First-principles data

crystal & symmetry & method & result & lab value \\
\hline
PNO & Cc & GW (G0W0 from r²SCAN) & theoretical smallest direct gap 8.449 eV & - \\
cubic BaZrO$_{3}$ & Pm-3m & rSCAN & theoretical smallest direct gap 3.984 eV & smallest direct gap = 4.89 eV (cubic perovskite, UV-visible transmittance) \\
SrLi$_{2}$GeS$_{2}$Se$_{2}$ & C2 & HSE06 & theoretical smallest direct gap 2.618 eV; directionally averaged hole effective mass (harmonic mean) 0.729 m0 & - \\
LaAlTa$_{2}$O$_{8}$ & Imm2 & r²SCAN+D3(BJ) & theoretical smallest direct gap 3.681 eV & - \\